Calculated properties

Formula  Space group  Case  Functional  Volume per atom [A^3/atom]  experiment
Cs₂Bi₂O₅  P1  -2.25% uniaxial strain along [100]  GGA-PBEsol  23.2  -
ZnIn  P6₃/mmc  -  rSCAN  21.1  -
ScMoB2  Amm2  -  r²SCAN  11.4  -
CdMg₂Se₃  Immm  -  optB86b-vdW  21.5  -
Te₂Se  R3m  -1.2% biaxial strain in the (0001) plane  rev-vdW-DF2  30.2  -
NaBaLaCl6  P3  -  r²SCAN  26.2  -
YRhAgZn  F4̄3m  -  r²SCAN  18.0  -
Cs2H2SeS  Pm  -  PET-OMat-S+D3(BJ) (machine-learned potential)  31.5  -
ZrAuAg2  I-4m2  -  r²SCAN  18.3  -
Mn₂Fe₂HfZrSi₄  C222  -  r2SCAN+rVV10  14.2  -
TiVSi₂  Immm  -  r²SCAN  13.6  -
TlCdBiCl₆  P312  -  r²SCAN  32.3  -
MgHg₄SeTe₄  Imm2  at 1 GPa  LDA  31.7  -
Mo₂C  P3̄m1  -  SG4  12.3  -
ScIr2AgB2  Cmmm  -  r2SCAN+D3(BJ)-ATM  13.6  -
Sc2O3  C2/m  -  LDA  11.6  Sc2O3 (Ia-3): volume = 11.89 Å³/atom (296 K, diffraction)
VCrIr₃Ni₃  P6̄m2  -  MACE-MPA-0 (machine-learned potential)  12.7  -
TaNbAsP  Imm2  -  LDA  16.0  -
MgLaY  I4mm  -  r²SCAN  31.4  -
Ta2Co  I4/mcm  -  PET-OMat-S (machine-learned potential)  15.5  volume = 15.49 Å³/atom (diffraction)
AuBO₂  I4̄2d  -  r²SCAN  9.5  -
Zn₂STe  I4̄2d  -  MACE-MPA-0 (machine-learned potential)  24.5  -
InB₂P₂Sb  P3m1  -  PET-MAD-S 1.6 (machine-learned potential)  18.1  -
Sc₂SbBi  P6₃/mmc  +1% biaxial strain in the (0001) plane  GGA-PBEsol  25.8  -